Simulation summary

[r²SCAN] Ta2NbC3 [P-6m2, hexagonal], neutral missing tantalum atom (site 1 of 3), 36-atom simulation cell, with respect to the elemental phases (remark: doubtful): formation energy = 4.15 eV
[PBEsol] moncheite (platinum ditelluride), (10-10) facet, 10.5 Å thick film: work function = 4.88 eV; vs experiment: PtTe2 (1T, P-3m1): work function 4.65 eV (single crystal, (001) face, ultraviolet photoelectron spectroscopy)
[PW91] zinc-blende SiGe [F-43m], (110) surface, 6.0 Å film, hydrogen-capped: electron affinity = 3.05 eV
[PBE] lead metaantimonate [P-31m, trigonal]: shear modulus (Hill average) = 43.38 GPa, Young's modulus (Hill average) = 112.7 GPa, elastic constant C11 = 211.4 GPa, elastic constant C12 = 100.8 GPa, elastic constant C13 = 51.50 GPa, elastic constant C33 = 97.09 GPa
[r²SCAN] ScInN2 [P4/mmm], (110) surface, 6.8 Å film (remark: doubtful: the gap is so narrow that the bands may be crossed or inverted): calculated smallest direct gap = 0.731 eV
[PBE] YLuAl2O6 [R32, rhombohedral] (remark: doubtful: it includes the strain energy of another functional's geometry): formation energy = -3.28 eV per atom
[PBEsol] Cs2AuCuO2 [C2/m, monoclinic], lead substituting for copper, substituted fraction x = 1/6: lattice constant a = 10.99 Å, lattice constant b = 5.745 Å, lattice constant c = 5.348 Å, mean distance from the doped site to its 2 nearest neighbours = 2.246 Å, change in volume per atom = 1.776 %
[r²SCAN] W5Mo2 [Fmmm, orthorhombic], (100) facet, 7.9 Å thick film (remark: doubtful: it includes the strain energy of another functional's geometry): surface energy = 4.09 J/m²
[LDA] In3Al2As5 [Imm2, orthorhombic], (100) facet, 6.3 Å thick film: electron affinity = 4.92 eV
[PBEsol] Sn3SiGe4 [P3m1]: lattice constant a = 4.217 Å, lattice constant c = 13.83 Å
[PBE] K3AgSe2O8 [P-3m1, trigonal]: formation energy = -1.16 eV per atom
[PBE] Si2N2O [Cmc21], (110) surface, 4.7 Å film: ionization energy = 6.76 eV
[PBE] CsRb [Pm-3m, cubic], (110) facet, 16.3 Å thick film: surface energy = 0.07 J/m²
[PBE] CsLiTeO4 [I-4], (100) surface, 6.0 Å film: mean distance to the nearest neighbour = 1.977 Å, distance between the film's outermost nuclei = 4.428 Å, shortest distance between two atoms = 1.827 Å
[SevenNet-0 (machine-learned potential)] Li2TaNbO6 [R3, rhombohedral]: formation energy = -2.63 eV per atom
[PBE+D3(BJ)] MoSeTe [Pmma], sheet, 1 layer: formation energy = -0.35 eV per atom
[PBEsol] WMoSi4, slab cut parallel to the (100) plane, ~8 Å thick ({001} of the parent tetragonal lattice), outermost Si replaced by Ge: mean distance to the nearest neighbour = 2.604 Å, height between the outermost atoms = 6.701 Å, distance from a replaced site to the nearest atom of the rest of the film = 2.673 Å
[PET-OMAD-S (machine-learned potential)] Zr5CN4 [C2/m, monoclinic], (100) facet, 4.7 Å thick film: surface energy = 2.95 J/m²
[PBE] V2Mn [P-3m1, trigonal], (0001) facet, 10.4 Å thick film (remark: doubtful): calculated band gap = 0.00 eV
[r²SCAN] HfZr2S6 [P-3m1], (0001) surface, 8.7 Å film: mean distance to the nearest neighbour = 2.565 Å, distance between the film's outermost nuclei = 7.589 Å, shortest distance between two atoms = 2.478 Å
[LAK] plumbous fluoride [Immm, orthorhombic], biaxially strained by +1.6% in the (110) plane: calculated widest gap near the Fermi level = 4.962 eV, calculated gap between filled and empty levels = 4.962 eV; vs experiment: unstrained PbF2 (CaF2 type, Fm-3m): band gap 5.0 eV (approximate)
[PBE] Mg7V [Fm-3m, cubic] (remark: not the ground state): density of states within about 0.4 eV of the Fermi level = 0.666 states/eV per atom, spin polarisation near the Fermi level = 1.66 %, largest spin moment on one atom = 2.462 μB
[PBEsol] Al2B2PN3 [Pm]: volume = 9.6 Å³ per atom
[PBEsol] TaNbO5 [Pm, monoclinic], nitrogen substituting for oxygen (site 3 of 5), with 5% nitrogen: net spin moment of the cell = 1 μB
[PBEsol] HfTiN2 [Pmmn], (010) surface, 6.6 Å film: density of states within about 0.2 eV of the Fermi level = 0.360 states/eV per atom
[PBEsol] IrCuGe2 [Pnnm]: density of states within about 0.2 eV of the Fermi level = 0.358 states/eV per atom
[PBE+D3(BJ)] NbSnS4 [P3m1, trigonal], neutral sulfur self-interstitial, 24-atom simulation cell: density of states within about 0.4 eV of the Fermi level = 0.269 states/eV per atom
[PET-OMat-S (machine-learned potential)] HfZrCN [P4/mmm, tetragonal], (110) facet, 9.2 Å thick film: surface energy = 1.30 J/m²
[rev-vdW-DF2] Ta2PdS6 [C2/m, monoclinic], neutral missing sulfur atom (site 1 of 3), 27-atom simulation cell: mean outward shift of the defect site's first shell of neighbours = 0.138 Å, largest shift of a host atom = 0.272 Å
[WC] In5AlAs6 [Pmm2, orthorhombic] (remark: doubtful: it includes the strain energy of another functional's geometry): formation energy = -0.24 eV per atom
[r²SCAN] SnGe3Si2N8 [Pm, monoclinic], carbon substituting for nitrogen (site 1 of 8), with 12.5% carbon: calculated widest gap near the Fermi level = 1.248 eV, calculated gap between filled and empty levels = 0.000 eV
[r²SCAN] AlBNSb [P3m1, trigonal]: density of states within about 0.4 eV of the Fermi level = 0.077 states/eV per atom